DFT (r2SCAN) run on rhombohedral Hf₂Zr₂C₃N (R-3m), +1% (0001) biaxial strain finished: lattice constant a = 3.320 Å, lattice constant c = 32.05 Å, density = 9.601 g/cm³, mean distance to the nearest neighbour = 2.300 Å, shortest distance from N to its first shell of neighbours = 2.350 Å, longest distance from N to its first shell of neighbours = 2.350 Å
DFT-LDA run on cubic gallium(II) sulfide (GaS) (F-43m) finished: density of states at the Fermi level = 0.959 states/eV per atom, mean Fermi velocity = 3.567 10⁵ m/s, energy relative to the R-3m structure = 465.1 meV/atom
PBE0 run on cubic lithium arsenide (Li₃As) (Fm-3m) finished: calculated band gap = 2.49 eV
HSE06@PBE run on tetragonal Y₂Si₃As₄O₃ (P-42₁m) finished: calculated smallest direct gap = 2.020 eV
RPBE run on tetragonal In₂PSb (P-4m2) finished: density of states within about 0.2 eV of the Fermi level = 0.403 states/eV per atom
PET-OMat-S (machine-learned potential) run on trigonal Co₂Ni₆Si₃Ge (P3m1), pressurized to 10 GPa finished: volume = 10.6 Å³/atom
DFT (r2SCAN) run on orthorhombic In₂GaP₂Sb (Imm2) finished: density = 5.030 g/cm³, mean distance to the nearest neighbour = 2.478 Å, lattice constant a = 4.230 Å, lattice constant b = 12.57 Å, lattice constant c = 5.999 Å, mean distance from the P site to its 4 nearest neighbours = 2.522 Å
PBE0@PBE run on Hf₂Se₃S, isolated sheet, uniaxial Δa/a_0 = +1.6% at fixed transverse dimensions, with a the shortest lattice vector finished: calculated band gap = 2.06 eV
DFT (PBE) run on rock-salt RbBr (Fm-3m), -1.5% biaxial strain in the (110) plane finished: lowest optical phonon at the zone centre (negative if imaginary) = 75.45 cm⁻¹, mean electronic relative permittivity = 2.481, long-wavelength refractive index (mean over directions) = 1.575; vs experiment: unstrained RbBr (Fm-3m): refractive index 1.525 (at 10000 nm); unstrained RbBr (NaCl type, Fm-3m): electronic permittivity 2.3 (infrared reflectivity oscillator fit)
DFT (PBEsol) run on Hf2TiC3 (P2/m), -3.6% biaxial strain in the (001) plane, other dimensions held (remark: doubtful) finished: energy relative to the unstrained cell = 63.07 meV/atom
DFT-LDA run on tetragonal KLi₂BN₂ (I4/mmm), +1.5% (110) biaxial strain finished: strain normal to the (110) plane = -0.457 %
DFT (PBE) run on zinc-blende ZnTe, +1% (001) biaxial strain finished: calculated smallest direct gap = 0.981 eV; vs experiment: unstrained ZnTe (F-43m): band gap 2.26 eV